Crystal & Space group & System & Method & Remark & Result & experiment \\
\hline
BeP$_2$ (beryllium diphosphide) & C2/c & Al-for-P substitution (site 1 of 5), 1 in 16 & HSE06 hybrid DFT & - & theoretical widest band gap in the vicinity of the Fermi level 0.276 eV; theoretical electronic gap between occupied and empty levels 0.276 eV; total spin moment m$_s$ of the cell 0.001 μ_B; largest on-site spin moment 0.000 μ_B & - \\
reidite (zirconium(IV) silicate) & - & Sb-for-Si substitution, 1 in 8 & ωB97X & doubtful & theoretical widest band gap in the vicinity of the Fermi level 6.070 eV & undoped ZrSiO4 (I41/amd): band gap = 7.1 eV (estimate from synchrotron-excited luminescence spectra) \\
Na2AuCoO4 & Amm2 & neutral O interstitial, 32-atom cell & DFT (PBEsol) & not the ground state; doubtful & theoretical widest band gap in the vicinity of the Fermi level 0.217 eV; theoretical electronic gap between occupied and empty levels 0.000 eV & - \\
Al$_2$Se$_3$ (dialuminum triselenide) & P3m1 & neutral interstitial H atom, 45-atom cell & TASK & - & theoretical widest band gap in the vicinity of the Fermi level 2.657 eV; theoretical electronic gap between occupied and empty levels 0.000 eV & undoped Al2Se3 (wurtzite, P63mc): band gap = 3.1 eV (298 K) \\
cubic thallium manganese trichloride & - & - & DFT (PBEsol) & - & theoretical widest band gap in the vicinity of the Fermi level 2.212 eV; theoretical electronic gap between occupied and empty levels 2.212 eV & - \\
y-YPS & - & Se-for-O substitution (site 5 of 5), 1 in 28 & RS-DDH & - & theoretical widest band gap in the vicinity of the Fermi level 7.190 eV; theoretical electronic gap between occupied and empty levels 7.190 eV & - \\
SnSrGeO$_5$ & C2/c & neutral vacant Sn site, 32-atom cell & HSE06 hybrid DFT & - & theoretical widest band gap in the vicinity of the Fermi level 1.632 eV; theoretical electronic gap between occupied and empty levels 1.359 eV; total spin moment m$_s$ of the cell 4 μ_B; largest on-site spin moment 1.142 μ_B & - \\
TaLaBa$_2$O$_6$ & R$\bar{3}$ & Ac-for-Ba substitution, 1 in 8 & HSE06 hybrid DFT & - & theoretical widest band gap in the vicinity of the Fermi level 5.094 eV; theoretical electronic gap between occupied and empty levels 0.000 eV & - \\
Al$_3$Ga$_2$N$_5$ & C2/m & S-for-N substitution (site 2 of 3), 1 in 20 & HSE06 hybrid DFT & - & theoretical widest band gap in the vicinity of the Fermi level 2.820 eV; theoretical electronic gap between occupied and empty levels 0.000 eV & Al3Ga2N5 (alloy, P63mc): band gap = 5.0 eV (film, 10 K, band-edge photoluminescence peak) \\
wolframite-type MgWO4 & P2/c & S substituting for O (next to 1 W), 1 in 16 & HLE17 & - & theoretical widest band gap in the vicinity of the Fermi level 2.369 eV; theoretical electronic gap between occupied and empty levels 2.369 eV & MgWO4 (P2/c): optical gap = 4.17 eV (at an unstated temperature, by ultraviolet–visible spectroscopy, on a sample made by solid-state reaction) \\
ZrGe5N8 & I-4 & neutral Ge vacancy (site 2 of 2), 28-atom cell & HSE06 hybrid DFT & doubtful: the cell, or its vacuum, may be too small for this result & theoretical widest band gap in the vicinity of the Fermi level 1.903 eV; theoretical electronic gap between occupied and empty levels 1.903 eV; total spin moment m$_s$ of the cell 2 μ_B; largest on-site spin moment 0.647 μ_B & - \\
trigonal silver fulminate (AgNCO) & R$\bar{3}$ & Se-for-O substitution, 1 in 6 & DFT (PBEsol) & - & theoretical widest band gap in the vicinity of the Fermi level 1.836 eV; theoretical electronic gap between occupied and empty levels 1.836 eV & - \\
YRb$_2$CsI$_6$ & R3 & - & TPSS & - & theoretical widest band gap in the vicinity of the Fermi level 3.771 eV; theoretical electronic gap between occupied and empty levels 3.771 eV & - \\
FeSrO$_6$I & P312 & Cl-for-I substitution, 1 in 6 & HISS & not the ground state & theoretical widest band gap in the vicinity of the Fermi level 3.734 eV; theoretical electronic gap between occupied and empty levels 3.734 eV; total spin moment m$_s$ of the cell 30 μ_B; largest on-site spin moment 4.233 μ_B & - \\
AgSc$_5$Se$_8$ & I$\bar{4}$m2 & Zr-for-Sc substitution (4-fold site), 1 in 10 & HSE06 hybrid DFT & - & theoretical widest band gap in the vicinity of the Fermi level 1.864 eV; theoretical electronic gap between occupied and empty levels 0.000 eV & - \\
gahnite (zinc aluminate) & - & Nb-for-Zn substitution, 1 in 8 & M06-SX & doubtful: the moment doesn't fit the electron count, so bands are partly filled on this k-mesh & theoretical widest band gap in the vicinity of the Fermi level 4.586 eV; theoretical electronic gap between occupied and empty levels 0.000 eV; total spin moment m$_s$ of the cell 2.752 μ_B; largest on-site spin moment 1.963 μ_B & - \\
KCdCO3F & P-6c2 & neutral O vacancy, 42-atom cell & DFT (PBEsol) & - & theoretical widest band gap in the vicinity of the Fermi level 2.544 eV; theoretical electronic gap between occupied and empty levels 2.544 eV & undoped KCdCO3F (P-6m2): optical gap = 5.11 eV (powder, diffuse reflectance) \\
Al$_2$HgPo$_4$ & I$\bar{4}$ & Br-for-Po substitution, 1 in 20 & HSE06 hybrid DFT & doubtful: the k-mesh, or the interpolation on it, may be too coarse & theoretical widest band gap in the vicinity of the Fermi level 0.851 eV & - \\
Ba$_3$SSe$_2$ & P$\bar{3}$m1 & neutral S antisite on the Se site, 24-atom cell & TASK & - & theoretical widest band gap in the vicinity of the Fermi level 3.508 eV; theoretical electronic gap between occupied and empty levels 3.508 eV & - \\
Al$_3$InAs$_4$ & P$\bar{4}$m2 & - & HSE06 hybrid DFT & - & theoretical widest band gap in the vicinity of the Fermi level 1.823 eV; theoretical electronic gap between occupied and empty levels 1.823 eV & - \\
SrSb$_2$Se$_4$ & Fdd2 & - & HSE06 hybrid DFT & - & theoretical widest band gap in the vicinity of the Fermi level 1.843 eV; theoretical electronic gap between occupied and empty levels 1.843 eV & - \\
Mg2PbMnO6 & R3 & neutral O vacancy (site 2 of 2), 40-atom cell & DD-r2SCANH & - & theoretical widest band gap in the vicinity of the Fermi level 1.967 eV; theoretical electronic gap between occupied and empty levels 1.967 eV; total spin moment m$_s$ of the cell 12 μ_B; largest on-site spin moment 2.753 μ_B & - \\
GaN (gallium mononitride) & - & Hf-for-Ga substitution, 1 in 18 & DFT (PBEsol) & - & theoretical widest band gap in the vicinity of the Fermi level 1.892 eV; theoretical electronic gap between occupied and empty levels 0.000 eV & undoped GaN (P63mc): band gap = 3.44 eV (direct) \\
Zn$_2$CaP$_2$ & P$\bar{3}$m1 & - & HSE06@PBE & - & theoretical widest band gap in the vicinity of the Fermi level 1.598 eV; theoretical electronic gap between occupied and empty levels 1.598 eV & - \\
Ag$_2$Cs$_3$Cl$_3$Br$_2$ & Fmmm & Te-for-Cl substitution (next to 6 Cs), 1 in 9 & HSE06 hybrid DFT & doubtful: the run may have ended in a false, metastable or unconverged electronic or spin state & theoretical widest band gap in the vicinity of the Fermi level 1.976 eV; theoretical electronic gap between occupied and empty levels 0.000 eV & - \\
zinc blende mercury(II) sulfide & - & Zr-for-Hg substitution, 25% Zr & vdW-DF3-opt2 & - & theoretical widest band gap in the vicinity of the Fermi level 0.532 eV; theoretical electronic gap between occupied and empty levels 0.000 eV & HgS (F-43m): optical gap = 0.54 eV (film, absorption edge from transmission and reflection) \\
BiSeO & I4/mmm & S-for-Se substitution, 1 in 10 & HSE12s & - & theoretical widest band gap in the vicinity of the Fermi level 1.084 eV; theoretical electronic gap between occupied and empty levels 1.084 eV & - \\
Al$_4$Ga$_3$InN$_8$ & P3m1 & - & HSE06 hybrid DFT & - & theoretical widest band gap in the vicinity of the Fermi level 2.549 eV; theoretical electronic gap between occupied and empty levels 2.549 eV & - \\
GaAlSeS & P3m1 & neutral S interstitial, 36-atom cell & rVV10 & - & theoretical widest band gap in the vicinity of the Fermi level 0.991 eV; theoretical electronic gap between occupied and empty levels 0.991 eV & - \\
rhombohedral cadmium metastannate & - & Hf-for-Cd substitution, 1 in 8 & HSE06 hybrid DFT & - & theoretical widest band gap in the vicinity of the Fermi level 2.333 eV; theoretical electronic gap between occupied and empty levels 0.000 eV & undoped CdSnO3 (ilmenite, R-3): band gap = 3.07 eV \\
fluorite calcium difluoride & - & Ba-for-Ca substitution, 25% Ba & DFT (PBEsol) & - & theoretical widest band gap in the vicinity of the Fermi level 6.441 eV; theoretical electronic gap between occupied and empty levels 6.441 eV & undoped CaF2 (Fm-3m): band gap = 12.0 eV (approximate value) \\
Ti$_3$SrBa$_2$O$_9$ & Cmm2 & - & r2SCAN meta-GGA & - & theoretical widest band gap in the vicinity of the Fermi level 2.236 eV; theoretical electronic gap between occupied and empty levels 2.236 eV & - \\